compound & space group & case & lab value & method & remark & result \\
\hline
CsGeI2Br & Pmmm & +1.6% biaxial strain in the (001) plane & - & PBEsol & - & maximum first-shell I–neighbour separation r$_{max}$ 3.002 Å; strain perpendicular to the (001) plane -0.950 % \\
WMoS$_4$ & Pm & +1% biaxial strain in the (001) plane & unstrained WMoS4 (alloy, P63/mmc): band gap 1.4 eV (photoluminescence at ambient conditions) & HSE06@PBE & - & calculated band gap 1.28 eV \\
ScInGaBN4 & P2/m & - & - & PBEsol & - & average distance from the B site to its 6 nearest neighbors 2.573 Å \\
SiGa & Fm-3m & - & - & r2SCAN & doubtful: it includes the strain energy of another functional's geometry & E$_{form}$ 0.41 eV per atom \\
Co3NiTi4 & Im-3m & - & - & PET-OMat-S (machine-learned potential) & - & E$_{form}$ -0.37 eV per atom \\
TiTaCoAl & Pmmm & - & - & r2SCAN & - & density of states within about 0.2 eV of the Fermi energy 1.016 states/eV per atom; average Fermi velocity 3.433 10⁵ m/s \\
TlMnF3 & Pm-3m & +0.75% uniaxial strain along [001] & - & PBE & doubtful & orientationally averaged effective hole mass (harmonic average) 3.382 m_0 \\
diantimony triselenide (Sb$_2$Se$_3$) & - & nanosheet, +4% biaxial strain in its plane & - & PBEsol & - & CBM depth below vacuum 4.77 eV \\
BaCuGaP$_2$ & I-4m2 & - & - & PBEsol & - & E$_{form}$ -0.63 eV per atom \\
AlB$_2$P$_3$ & Cmcm & - & - & LDA & doubtful: it includes the strain energy of another functional's geometry & E$_{form}$ 0.14 eV per atom \\
LiZnAsO$_4$ & I-4 & - & - & PBE & - & calculated smallest valence-to-conduction band gap at the same k-point 3.338 eV \\
ZrWSi2 & Pmmm & - & - & PBEsol & - & average Fermi velocity 5.438 10⁵ m/s \\
tin(IV) oxide (SnO$_2$) & C2 & -1% biaxial strain in the (001) plane & - & rigid-ion Morse (force field) & - & E$_{strain}$ 0.771 meV per atom; average in-plane normal stress (+ tensile, − compressive) -0.393 GPa \\
Ga$_5$InN$_6$ & P3m1 & -1% biaxial strain in the (0001) plane & - & r2SCAN & - & orientationally averaged effective hole mass (harmonic average) 0.606 m_0; E$_{strain}$ 3.077 meV per atom; average in-plane normal stress (+ tensile, − compressive) -4.136 GPa \\
Mo$_4$As$_3$P & C2 & -0.5% biaxial strain in the (100) plane & - & LDA & - & density of states within about 0.2 eV of the Fermi energy 0.648 states/eV per atom; E$_{strain}$ 1.189 meV per atom; average in-plane normal stress (+ tensile, − compressive) -2.346 GPa \\
TiSiN$_2$O & Cc & -1.2% biaxial strain in the (010) plane & - & r2SCAN & - & maximum first-shell Ti–neighbour separation r$_{max}$ 1.925 Å; strain perpendicular to the (010) plane 1.268 % \\